Simulation summary

Q: What does optPBE-vdW give for Zr4AuIn3 (P4/mmm)?
A: The volume is 21.7 Å³ per atom.

Task: estimate the PET-OMat-S (machine-learned potential) result for the V-Pd-Cu compound V3PdCu (I4mm).
Answer: volume 13.5 Å³ per atom

Q: What does DFT (PBEsol) give for ScPt6Ag (P4/mmm) (-0.8% biaxial strain in the (001) plane)?
A: The volume is 15.3 Å³ per atom.

Task: estimate the HSE06 hybrid DFT result for Zn3InAlSe6 (zinc indium aluminum selenide) (R3).
Answer: volume 25.1 Å³ per atom

Task: estimate the DFT (PBEsol) result for CaZnSi (P63/mmc).
Answer: volume 20.4 Å³ per atom

Q: What does MS-PBEl give for hP12-WB2 (P63/mmc)?
A: The volume is 9.1 Å³ per atom.
Experiment gives WB2 (P63/mmc) a volume of 8.91 Å³/atom (diffraction).

Task: estimate the r2SCAN meta-GGA result for the Pd-Co compound PdCo3 (P63/mmc) (parallel spins).
Answer: volume 11.9 Å³ per atom

Q: What does r2SCAN+D3(BJ) give for CSe2 (P42/mnm)?
A: The volume is 30.7 Å³ per atom.

Task: estimate the HSE06 hybrid DFT result for Cu2CdIn2Se5 (copper cadmium indium selenide) (Cm) (-0.8% (001) biaxial strain).
Answer: volume 25.5 Å³ per atom

Q: What does DFT (PBEsol) give for monoclinic FeNbO4 (P2/c)?
A: The volume is 10.8 Å³ per atom.
In experiments on it, the volume is 10.82 Å³/atom (diffraction).

Task: estimate the r2SCAN meta-GGA result for GeSe2Sn (R-3m) (+3% uniaxial deformation along [11-20]).
Answer: volume 25.0 Å³ per atom

Task: estimate the r2SCAN+D3(BJ) result for Br6C6 (P21/c).
Answer: volume 21.8 Å³ per atom

Q: What does r2SCAN meta-GGA give for Fe4CoAs4 (I4/m)?
A: The volume is 13.4 Å³ per atom.

Q: What does HSE06+D3(BJ) give for Bi2S2Se (R3m)?
A: The volume is 25.5 Å³ per atom.

Q: What does SevenNet-l3i5 (machine-learned potential) give for AlCTi2 MAX phase (+2% uniaxial deformation along [0001])?
A: The volume is 14.2 Å³ per atom.

Q: What does DFT (PBEsol) give for N2TeZr2 (P-3m1) (+0.75% uniaxial deformation along [11-20])?
A: The volume is 16.4 Å³ per atom.

Q: What does MACE-MPA-0 (machine-learned potential) give for the Mn-Cr-Pt compound MnCr3Pt12 (Im-3m)?
A: The volume is 15.1 Å³ per atom.

Q: What does HSE06 hybrid DFT give for Ag3POSe3 (Cm)?
A: The volume is 23.5 Å³ per atom.

Task: estimate the BEEF-vdW result for BeCu4Ge2Se6Te2Zn (Pm) (+0.8% (001) biaxial strain).
Answer: volume 23.9 Å³ per atom

Q: What does SOGGA give for N2NiOSr3 (P4/mmm) (remark: not the ground state)?
A: The volume is 17.4 Å³ per atom.

Task: estimate the HSE06+D3 result for AlGa3I4S4 (Cm).
Answer: volume 30.4 Å³ per atom

Q: What does DFT (PBEsol) give for Ag4Co3IrTe8 (silver cobalt iridium telluride) (R-3m)?
A: The volume is 24.7 Å³ per atom.

Q: What does HSE06 hybrid DFT give for BaYSe2H (P4/mmm)?
A: The volume is 26.4 Å³ per atom.

Q: What does rev-vdW-DF2 give for HfPt4Te10 (hafnium platinum telluride) (C2/m) (under 3 GPa)?
A: The volume is 25.1 Å³ per atom.

Task: estimate the PET-OMat-S (machine-learned potential) result for Au2CdGeS4 (Pmn21) (-1.6% biaxial strain in the (100) plane).
Answer: volume 24.5 Å³ per atom

Task: estimate the HSE06 hybrid DFT result for BaBe2ZnB2O6F2 (P-3) (at 2 GPa).
Answer: volume 9.9 Å³ per atom

Q: What does MACE-MPA-0 (machine-learned potential) give for MgOPPr (R-3m)?
A: The volume is 19.4 Å³ per atom.

Task: estimate the r2SCAN meta-GGA result for InGaV2O8 (indium gallium vanadium oxide) (P-1).
Answer: volume 10.5 Å³ per atom

Q: What does r2SCAN+rVV10 give for the Nb-Ir-Cu compound NbIrCu4 (F-43m)?
A: The volume is 12.5 Å³ per atom.

Q: What does r2SCANh give for Cd3Mg3Se4Te2 (P3m1)?
A: The volume is 29.6 Å³ per atom.

Q: What does HSE06 hybrid DFT give for C15 Cr2Ta?
A: The volume is 13.5 Å³ per atom.
Experimentally, Cr2Ta (P63/mmc) has a volume of 14.11 Å³/atom (diffraction).

Task: estimate the DFT (PBEsol) result for SnB2MoO6 (R-3).
Answer: volume 11.4 Å³ per atom